Simulation summary

Crystal  Space group  Case  Method  Remark  E_f [eV atom⁻¹]  expt.
Sr6SiGeO2  Pmma  ordered, space group Pmma, 67% unlike pairs  PBE  -  -1.4  -
KMgLaMoO6  F-43m  -  vdW-DF-cx  -  -2.8  -
InSbSe2Te  R3m  -  vdW-DF-cx  doubtful: it includes the strain energy of another functional's geometry  -0.3  -
La3Ge2N3O4  Immm  -  PBE  -  -1.7  -
Bi3AsSeTe5  Cm  -  LDA  -  -0.2  -
MgCeLuGe2  Cmmm  -  PBEsol  -  -0.7  -
HfZrPd2Al2  P-62m  -  PET-OMat-S (machine-learned potential)  -  -0.8  -
Y2SiO5  Cmcm  -  PBE  -  -3.1  Y2SiO5 (C2/c): formation enthalpy = -2868 kJ/mol (high-temperature drop solution calorimetry)
γ-Nb4N3  I4/mmm  -  PBEsol  -  -1.2  -
MnCoAs  P4/nmm  -  PBE  doubtful: it includes the strain energy of another functional's geometry  -0.2  -
IrAl3  P-6m2  -  MACE-MPA-0 (machine-learned potential)  -  -0.3  -
FeNiSi2O6  C2/c  -  PBE+U  -  -2.5  -
Ga7AlAs6Sb2  Pm  -  PBEsol  -  -0.2  -
cubic LaScO3  -  -  WC  doubtful: it includes the strain energy of another functional's geometry  -3.5  -
InS  Pnnm  -  WC  doubtful: it includes the strain energy of another functional's geometry  -0.5  formation enthalpy = -138.1 kJ/mol (298.15 K)
BaSiCO  P3m1  -  SevenNet-0 (machine-learned potential)  -  -0.9  -
HfSi2  P6/mmm  -  PBE  doubtful: it includes the strain energy of another functional's geometry  -0.2  -
AlBP2  R3m  -  PET-OMat-S (machine-learned potential)  -  -0.2  -
Sb2Se3  C2/m  -  PBE+D3  doubtful: it includes the strain energy of another functional's geometry  -0.2  Sb2Se3 (Pnma): formation enthalpy = -127.7 kJ/mol (298 K)
Pb3CdSe4  R-3m  -  PET-MAD-S 1.6 (machine-learned potential)  -  -0.7  -
GeBi2S2Te2  I-4m2  -  PBE  doubtful: it includes the strain energy of another functional's geometry  0.0  -
Ba2OsGaO6  Fm-3m  -  MACE-MPA-0 (machine-learned potential)  not the ground state  -2.1  -
Pb2HfTiO6  P4mm  -  PBEsol  -  -2.5  -
Al2BN3  P3m1  -  PET-OMat-S (machine-learned potential)  -  -1.1  -
Sn4S5Se2Te  Cm  -  PBE  doubtful: it includes the strain energy of another functional's geometry  -0.3  -
MnPS3  C2/m  -  rVV10  not the ground state  -0.5  -
ZrWGe2  Immm  -  PET-OMat-S (machine-learned potential)  -  -0.1  -
WMn4Co10Ge5  R-3m  -  PBE  -  -0.2  -
RuAl  P-6m2  -  SevenNet-l3i5 (machine-learned potential)  -  -0.5  RuAl (Pm-3m): formation enthalpy = -0.64 eV/atom
Sc7BN8  Cmmm  -  PBE  doubtful: it includes the strain energy of another functional's geometry  -1.4  -
K2SbNbO6  Fm-3m  -  PBE  -  -1.9  -
Mg3ZnSi4As8  P1  -  PBEsol  -  -0.2  -